formula, symmetry, method, result, measured
Cu2 Ga2 Se1 Te3, "C2, no. 5", HSE06+D3, magnetic moment per atom 0.00 μ_B/atom, -
fergusonite YNbO4, "C2/c, no. 15", HSE06, theoretical direct band gap 5.37 eV; theoretical electronic band gap E_g with SOC included 5.21 eV, "band gap 4.1 eV, band gap 4.4 eV (transmittance)"